First-principles data

formula	symmetry	case	method	remark	result	experiment
Ta5Rh	P4/mmm, tetragonal	-	GGA-PBEsol	-	lowest optical phonon at the zone centre (negative if imaginary) 73.37 cm⁻¹	-
Cd3S2Se(10-10) surface	P6_3mc, hexagonal	7.3 Å film	GGA-PBEsol	-	computed band gap 1.38 eV	-
ZrNiGe(001) surface	Pnma, orthorhombic	3.6 Å film	GGA-PBEsol	-	work function 3.61 eV	-
Pd4NiAl5	P4/mmm, tetragonal	In incorporated on the Al sublattice (site 1 of 3), 1 in 20	GGA-PBEsol	-	density of states within about 0.4 eV of the Fermi level 0.348 states/eV per atom	-
CsBr (cesium bromide)	-	(10-10)-oriented slab, about 13 Å thick	DFT-LDA	-	electron affinity 0.70 eV	-
Hf3RhPd2Al3	P-62m	(10-10) surface, 12.4 Å film	HSE06 hybrid DFT	-	computed band gap 0.00 eV	-
ordered Hf0.2Ti0.8C(110) surface	I4/mmm, tetragonal	8.7 Å film	GGA-PBEsol	-	density of states within about 0.2 eV of the Fermi level 0.177 states/eV per atom	-
CaScZn4	F-43m, cubic	Al incorporated on the Zn sublattice, 1 in 16	r²SCAN+D3(BJ)-ATM+SOC	-	density of states within about 0.4 eV of the Fermi level 0.475 states/eV per atom	-
Hf3Si2	P4/mbm	(101) surface, 8.0 Å film	rev-vdW-DF2	-	density of states within about 0.2 eV of the Fermi level 0.781 states/eV per atom	-
LaIrSbO(100) surface	P4/nmm, tetragonal	8.4 Å film	r²SCAN+D3(BJ)-ATM	-	work function 3.53 eV	-
PdAl2	Fm-3m, cubic	Ru incorporated on the Al sublattice, 1 in 32	HSE06 hybrid DFT	doubtful	density of states within about 0.4 eV of the Fermi level 0.331 states/eV per atom	-
ZrSnS2Te2	Pm	sheet, 2 layers	r2SCAN meta-GGA	-	density of states within about 0.2 eV of the Fermi level 0.252 states/eV per atom	-
AuI (gold(I) iodide)	Cmme, orthorhombic	Te incorporated on the I sublattice, 1 in 16	rVV10	doubtful: the moment doesn't fit the electron count, so bands are partly filled on this k-mesh	net spin moment of the cell 0.704 μB; largest spin moment on one atom 0.257 μB	-
NbWTe4	P-3m1, trigonal	neutral W vacancy, 48-atom cell, from the pure elements	rev-vdW-DF2	doubtful: it includes the strain energy of another functional's geometry	defect formation energy 1.95 eV	-
Al3B2P3As2	R3m, rhombohedral	neutral Al vacancy (next to 4 P), 70-atom cell, from the pure elements	r²SCAN+D3(BJ)	doubtful: it includes the strain energy of another functional's geometry	defect formation energy 4.04 eV	-
Y3GaS6	Cmc2_1, orthorhombic	Pb incorporated on the Ga sublattice, 1 in 4	DD-r²SCANH	-	computed widest gap near the Fermi level 1.353 eV; computed gap between filled and empty levels 1.181 eV; net spin moment of the cell 1 μB; largest spin moment on one atom 0.280 μB	undoped Y3GaS6 (Cmc21): band gap = 2.88 eV (powder, optical absorption edge)
Sr3Ca3As4P2	P-62m, hexagonal	Si incorporated on the P sublattice, 1 in 6	vdW-DF2	-	computed gap between filled and empty levels 0.000 eV	-
PbCd2ZnSe4(010) surface	Cm, monoclinic	8.5 Å film	HSE06 hybrid DFT	-	computed band gap 2.16 eV	-
U2Co2Sn(100) surface	P4/mbm, tetragonal	7.2 Å film	DFT-LDA	-	work function 3.41 eV	-
IrGe4	P3_121, trigonal	Bi incorporated on the Ir sublattice, 1 in 6	vdW-DF3-opt1	doubtful: it includes the strain energy of another functional's geometry	substitution energy 3.32 eV	-
Co5CuAl6(010) surface	Cmmm, orthorhombic	6.1 Å film	EAM (force field)	-	surface energy 1.38 J/m2	-
Al5GaPAs2Sb3	Cm, monoclinic	-	HSE06 hybrid DFT	-	mean distance from Ga to its 4 nearest neighbours 2.526 Å; mean distance from Al to its 4 nearest neighbours 2.556 Å	-
Nb7V	I4/mmm, tetragonal	-	r2SCAN meta-GGA	-	density of states within about 0.4 eV of the Fermi level 1.418 states/eV per atom	-
Ba6IrPt	R-3	(11-20) surface, 11.4 Å film	HISS	-	computed band gap 0.00 eV	-
TiMnO4	I-4m2, tetragonal	Fe incorporated on the Mn sublattice, 1 in 5	r2SCAN meta-GGA	doubtful: two programs disagree under PBEsol	substitution energy 2.09 eV	-
hexagonal ditantalum nitride	P-31m, trigonal	Cr incorporated on the Ta sublattice, 1 in 18	vdW-DF-cx	-	density of states within about 0.4 eV of the Fermi level 0.433 states/eV per atom; spin polarisation near the Fermi level 9.17 %; net spin moment of the cell 1.274 μB; largest spin moment on one atom 1.268 μB	-
ZrCoGe(001) surface	P4/nmm, tetragonal	12.8 Å film	DFT-LDA	doubtful: it includes the strain energy of another functional's geometry	surface energy 1.66 J/m2	-
K4Re2OCl10	Fmmm, orthorhombic	-	GGA-PBEsol	not the ground state; doubtful: differences from other cells or methods may come from unequal k-meshes, smearings or other settings	largest spin moment on one atom 0.448 μB	-
LaCoC2	Cc	Mn substituting for Co, 1 in 8	r2SCAN meta-GGA	doubtful: the moment doesn't fit the electron count, so bands are partly filled on this k-mesh	net spin moment of the cell 2.158 μB; largest spin moment on one atom 2.623 μB	-
Ga3Al3P4Sb2	Cm	-	r2SCAN meta-GGA	-	lattice constant a 13.33 Å; lattice constant b 4.021 Å; lattice constant c 11.38 Å	-
Ba3Sr3S2Te2Se2	P2/m, monoclinic	-	PBEsol+D3(BJ)	-	mean electron mass 0.36 m_e	-
Ag2GeTe3(110) surface	Cmc2_1, orthorhombic	19.8 Å film	HISS	-	ionization energy 5.68 eV	-